[r2SCAN+rVV10] CsSbB6O12 [R3]: E_form = -2.4 eV atom⁻¹
[r2SCAN+D4] ZnMoO4 [P2/c] (remark: without LO-TO splitting): maximum zone-center phonon frequency (no LO-TO splitting) = 884 cm⁻¹; vs lab value: highest zone-centre phonon 878 cm⁻¹ (powder, FT-Raman)